DFT results

Formula; Symmetry; System; Functional; Remark; Result; observed
TiSnSSe₃; -; free-standing 2D crystal, uniaxial ε = +1% along the shortest lattice translation; WC+SOC; -; DOS near E_F (about ±0.2 eV) 0.236 states/eV per atom; -
zinc-blende SiGe; F-43m, #216; under biaxial strain of +1.2% in the (110) plane; PBE+rVV10L; without LO-TO splitting; highest phonon wavenumber at q = 0 (without LO–TO splitting) 397 1/cm; Si0.5Ge0.5 (diamond-type random alloy, Fd-3m): highest zone-centre phonon = 490 cm⁻¹ (film, 300 K, Raman scattering)
orthorhombic Hf₄Ta₃; Imm2, #44; external pressure of 3 GPa; DFT-LDA; -; "lattice parameter a 2.849 angstrom; lattice constant b 4.629 angstrom; cell length c 19.98 angstrom; ρ_calc 15.84 g/cc; avg. NN distance r_NN 2.799 angstrom; minimum first-shell distance around Hf 2.779 angstrom"; -
Co2ZrSnH6; Amm2; +0.8% biaxial strain in the (001) plane; DFT (PBEsol); -; "lattice parameter a 4.530 angstrom; lattice constant b 3.418 angstrom; cell length c 11.00 angstrom; ρ_calc 6.510 g/cc; avg. NN distance r_NN 1.723 angstrom; minimum first-shell distance around H 1.545 angstrom"; -
SnGe2SiO8; Cmm2; -; DFT (PBEsol); -; "lattice parameter a 6.243 angstrom; lattice constant b 6.354 angstrom; cell length c 5.851 angstrom; ρ_calc 6.011 g/cc; avg. NN distance r_NN 1.851 angstrom"; -
ScCu2InO4; C2/m; -3% biaxial strain in the (001) plane; B3LYP; -; calculated band gap 3.1 eV; -
SrPbTi2O6; P4/mmm; -0.75% biaxial strain in the (001) plane; PET-MAD-S 1.6 (machine-learned potential); -; "strain energy per atom 1.517 meV/atom; average in-plane normal stress (+ tensile, − compressive) -2.735 GPa"; -
BiTeCl; -; sheet; hybrid DFT (HSE06); -; calculated band gap 2.6 eV; -
InGaO3; Cm; -1.6% uniaxial strain along [001]; CHGNet 0.3.0 (machine-learned potential); -; volume per atom 13 Å³ per atom; unstrained InGaO3 (P63/mmc): volume = 11.42 Å³/atom (diffraction)
rhombohedral ScInO₃; R-3, #148; -; SevenNet-0 (machine-learned potential); -; "C44 62.85 GPa; Voigt-Reuss-Hill Poisson ratio ν_VRH 0.329; longitudinal wave velocity of the polycrystalline aggregate 6.654 km s⁻¹; v_t (polycrystal) 3.356 km s⁻¹; Debye temperature from elastic wave velocities 480.9 K"; -
trigonal MgB₂H₈; P-3m1, #164; -; DFT-LDA; -; formation energy per atom -0.2 eV per atom; -
tetragonal Zr₂GeSiO₈; I-4, #82; uniaxial strain ε = -1.2% along [001]; DFT (PBEsol); -; electron effective mass 1.69 m_0; -
monoclinic Hf₂Nb₅N₇; C2/m, #12; -; PET-OMAD-S (machine-learned potential); -; volume per atom 11 Å³ per atom; -
Sr2TiSnO6; Pmm2; at 2.5 GPa; DFT (PBEsol); doubtful; hole conductivity effective mass (directional harmonic mean) 1.091 m_0; -
tetragonal MnIrAl₂; P4/mmm, #123; -; SevenNet-0 (machine-learned potential); -; "Voigt–Reuss–Hill shear modulus 63.82 GPa; VRH-averaged elastic modulus E 171.1 GPa; C11 278.4 GPa; C12 115.6 GPa; C13 145.7 GPa; C33 236.4 GPa"; -
ZnTiO3; Pna21; +1.5% biaxial strain in the (001) plane; PET-OMat-S+D3(BJ) (machine-learned potential); without LO-TO splitting; highest phonon wavenumber at q = 0 (without LO–TO splitting) 749 1/cm; -
CuBS2; I-42d; -2.4% biaxial strain in the (001) plane; DFT (PBEsol); -; calculated minimum direct band gap 1.900 eV; CuBS2 (I-42d): optical gap = 3.61 eV (at an unstated temperature, by diffuse reflectance, on a powder)
trigonal CdHgSSe; P3m1, #156; -; MACE-MPA-0 (machine-learned potential); -; "Voigt–Reuss–Hill shear modulus 13.74 GPa; VRH-averaged elastic modulus E 37.29 GPa; C11 60.85 GPa; C12 35.41 GPa; C13 29.98 GPa; C33 79.31 GPa"; -
monoclinic Sn₂HfGeN₄; Cm, #8; -; DFT (PBE); -; hole conductivity effective mass (directional harmonic mean) 0.591 m_0; -
orthorhombic Y₃Sc₄InN₈; Pmmm, #47; -; DFT (PBEsol); -; frequency of the lowest Γ-point optical mode (negative values denote imaginary frequencies) -92.63 1/cm; -
orthorhombic WMo₃N₄; Fmm2, #42; -; PET-MAD-S 1.6 (machine-learned potential); -; volume per atom 10 Å³ per atom; -
hcp In; P63/mmc; -; DFT (PBE); -; "ρ_calc 6.892 g/cc; avg. NN distance r_NN 3.363 angstrom; lattice parameter a 3.427 angstrom; cell length c 5.438 angstrom; d_min(In–any atom) 3.363 angstrom"; In (distorted fcc, I4/mmm): density = 7.3 g/cm³
trigonal VSnSe₄; P-3m1, #164; under biaxial strain of +1.5% in the (0001) plane; PBE+D3(BJ); -; magnetic moment 0.2 μB per atom; -
21R-carborundum; -; under biaxial strain of -0.8% in the (0001) plane; DFT (PBE); -; out-of-plane strain ε_⊥ for the (0001) orientation 0.156 %; -
tetragonal Mg₂ZnCdO₄; P-4m2, #115; uniaxial strain ε = -2% along [110]; DFT (PBEsol); -; "hole conductivity effective mass (directional harmonic mean) 0.684 m_0; strain energy per atom 0.703 meV/atom; tension-positive uniaxial stress -0.910 GPa"; -
hexagonal Ba₅Bi₃; P6₃/mcm, #193; uniaxial strain ε = +2% along [1-100]; DFT (PBEsol); -; "lattice parameter a 10.31 angstrom; cell length c 7.723 angstrom; ρ_calc 6.208 g/cc; avg. NN distance r_NN 3.543 angstrom; minimum first-shell distance around Bi 3.484 angstrom; first-shell Bi bond distance (max.) 4.500 angstrom"; unstrained Ba5Bi3 (Mn5Si3 type, P63/mcm): a = 10.13, c = 7.79 Å (X-ray diffraction), density = 6.31 g/cm³ (X-ray diffraction)
hexagonal V₆PbGe; P-6m2, #187; -; optB86b-vdW; -; DOS near E_F (about ±0.2 eV) 1.270 states/eV per atom; -
CuAu-type InGaP₂; -; uniaxial strain ε = -0.75% along [110]; PET-OMat-S (machine-learned potential); without LO-TO splitting; highest phonon wavenumber at q = 0 (without LO–TO splitting) 326 1/cm; unstrained InGaP2 (alloy, F-43m): highest zone-centre phonon = 372 cm⁻¹ (infrared transmission)
L12 Fe3Ga; Pm-3m; -1.6% uniaxial strain along [001]; DFT-LDA; -; calculated band gap 0.0 eV; -
NbMo3Se8; Pmm2; -; GFN1-xTB (tight binding); "doubtful: it relaxed to a cell whose proportions differ from the given one's by over 8%; without LO-TO splitting"; highest phonon wavenumber at q = 0 (without LO–TO splitting) 290 1/cm; -
NaCl-type cadmium(II) telluride; -; -; DFT (PBE); -; "DOS near E_F (about ±0.2 eV) 0.450 states/eV per atom; mean Fermi velocity ⟨v_F⟩ 5.263 10⁵ m/s"; -
monoclinic SnGeSi₂O₈; C2, #5; uniaxial strain ε = -1% along [100]; DFT (PBE); -; "strain energy per atom 0.250 meV/atom; tension-positive uniaxial stress -0.298 GPa"; -